We ran DFT-PBEsol on Ga4NAs2Bi [I-42m] and found that its K_0 is 76 GPa.
When Sc2PAs [R-3m] is calculated with DFT-r2SCAN, the density of states N(E) averaged over approximately E_F ± 0.2 eV is 0.110 states/eV per atom, the Hill-averaged shear modulus G_H is 64.81 GPa, the polycrystalline Young's modulus (Hill) is 158.9 GPa, the C11 is 178.3 GPa, the C12 is 49.93 GPa and the C13 is 61.80 GPa.
When hexagonal gallium(II) sulfide (uniaxial [11-20] strain of +2%) is calculated with optB88-vdW, the energy relative to the unstrained structure is 2.539 meV per atom and the uniaxial stress (tension positive) is 1.766 GPa.
We ran EAM (force field) on Ta4AlW5 [P4/mmm] (+0.5% biaxial strain in the (001) plane) and found that its energy relative to the unstrained structure is 0.824 meV per atom and its direction-averaged in-plane stress σ_ip (positive for tension) is 1.578 GPa.
When Ta4Nb3 intermetallic [I4/mmm] is calculated with DFT-HSE06, the softest optical mode frequency at q = 0 (negative if unstable) is 42.34 cm⁻¹.
We ran vdW-DF3-opt1 on Cd2Ag3 intermetallic [Immm] (uniaxial [001] strain of -4.5%) and found that its density of states N(E) averaged over approximately E_F ± 0.2 eV is 0.281 states/eV per atom.
We ran r2SCAN+SOC on ScLaPt2Al2 intermetallic [P-3m1] and found that its E_f is -1.1 eV atom⁻¹.
We ran DFT-PBEsol on ZnCuAgGeSe4 [I-4] (remark: without LO-TO splitting) and found that its top zone-centre optical mode is 245 cm⁻¹.
We ran DFT (LDA) on HgAgNaSiTe4 [I-4] (remark: doubtful: it includes the strain energy of another functional's geometry) and found that its E_f is -0.2 eV atom⁻¹.
When Tl6AsPO8 [P3] is calculated with DFT-PBEsol, the polycrystalline longitudinal elastic wave velocity v_l is 1.704 km s⁻¹, the transverse acoustic velocity v_T in polycrystalline form is 1.067 km s⁻¹ and the elastic Debye temperature θ_D is 128.3 K.
When NbAs (niobium arsenide) [I4_1md] (biaxially strained by -2% in the (110) plane) is calculated with r2SCAN+rVV10, the mean atomic volume is 17 A^3/atom. In experiments on unstrained NbAs (I41md), the volume is 17.39 Å³/atom (diffraction).
When hafnon (hafnium silicate) is calculated with DFT-HSE06, the calculated bandgap energy is 7.2 eV. In experiments on HfSiO4 (amorphous), the band gap is 6.0 eV.
When Ti2Pt2GePb [R3m] is calculated with DFT-r2SCAN, the E_f is -0.8 eV atom⁻¹.
When Tl3TeCl [C2/m] is calculated with rVV10, the mean atomic volume is 36 A^3/atom.
When RuCoNiAl3 intermetallic [P3m1] is calculated with DFT-HSE06, the density of states N(E) averaged over approximately E_F ± 0.2 eV is 0.320 states/eV per atom.
We ran DFT-PBEsol on gold oxide (Au4O3) [I4_1/amd] and found that its mean atomic volume is 16 A^3/atom.
We ran HLE17 on CdCa2IBr5 [Cm] (uniaxial [010] strain of -1.2%) and found that its calculated E_g (direct) is 3.564 eV.
We ran DFT-r2SCAN on Mg2STe [R3m] and found that its mean atomic volume is 28 A^3/atom.
We ran DFT-r2SCAN on rock salt zinc oxide (uniaxial [001] strain of +0.75%) and found that its ρ_calc is 6.888 g/cc, its nearest-neighbor distance averaged over all atoms is 2.133 Å, its shortest O–neighbor distance in the first coordination shell is 2.133 Å, its largest O–ligand distance in the first coordination shell is 2.155 Å and its ⟨ε_⊥⟩ is -0.277 %. Experimentally, unstrained ZnO (rock salt, Fm-3m) has a density of 6.91 g/cm³.
We ran PET-OMat-S+D3(BJ) (machine-learned potential) on ScBr2I [C2/m] and found that its mean atomic volume is 33 A^3/atom.
When Ru2AgCu3 intermetallic [Amm2] (under 3 GPa pressure) is calculated with BEEF-vdW, the mean atomic volume is 14 A^3/atom.
We ran DFT-HSE06 on gallium aluminum nitride (GaAlN2) [R-3m] (shear strain of +4.5% between the [0001] and [1-100] directions) and found that its calculated E_g (direct) is 3.876 eV.
We ran DFT-r2SCAN on Sn2CuIn [P4/mmm] and found that its density of states N(E) averaged over approximately E_F ± 0.2 eV is 0.420 states/eV per atom.
We ran SG4 on TiTa5C3 [R3] and found that its mean atomic volume is 13 A^3/atom.
When α-Bi2O3 [P21/c] (at 5 GPa) is calculated with DFT-PBEsol, the softest optical mode frequency at q = 0 (negative if unstable) is 43.55 cm⁻¹, the average high-frequency dielectric constant is 7.233 and the directionally averaged long-wavelength refractive index is 2.689. Measurements on Bi2O3 (monoclinic, P21/c) at ambient pressure find a refractive index of 2.45 (at 589 nm, only one index listed).
When monoclinic arsenic triselenide (uniaxial [001] strain of -3%) is calculated with MACE-MPA-0+D3(BJ) (machine-learned potential) (remark: doubtful: it relaxed to a cell whose proportions differ from the given one's by over 8%), the mean atomic volume is 26 A^3/atom. Measurements on unstrained As2Se3 (P21/c) find a volume of 25.62 Å³/atom (diffraction).
When rubidium sodium lithium sulfide (RbNaLi2S2) [P4mm] is calculated with PET-OMat-S (machine-learned potential), the mean atomic volume is 22 A^3/atom.
When lutetium cobalt iridium germanide (LuCoIrGe2) [I-4m2] (biaxially strained by -1.5% in the (001) plane) is calculated with DFT-PBEsol, the density of states N(E) averaged over approximately E_F ± 0.2 eV is 0.406 states/eV per atom, the energy relative to the unstrained structure is 6.207 meV per atom and the direction-averaged in-plane stress σ_ip (positive for tension) is -4.216 GPa.
We ran DFT (LDA) on rubidium lutetium gallium chloride (Rb2LuGaCl6) [R-3] and found that its m_e* is 0.76 m0.
When CoSi2N2S2 [C2/m] (under 2 GPa pressure) is calculated with r2SCAN+rVV10, the mean atomic volume is 15 A^3/atom.
When TeSe2 [C2] (-1.6% uniaxial strain along [010]) is calculated with LDA (VWN), the calculated bandgap energy is 0.8 eV.
When aluminum telluride (Al2Te5) [Cmc2_1] (biaxially strained by +2% in the (001) plane) is calculated with PET-OMAD-S+D3(BJ) (machine-learned potential), the energy relative to the unstrained structure is 4.091 meV per atom and the direction-averaged in-plane stress σ_ip (positive for tension) is 1.079 GPa.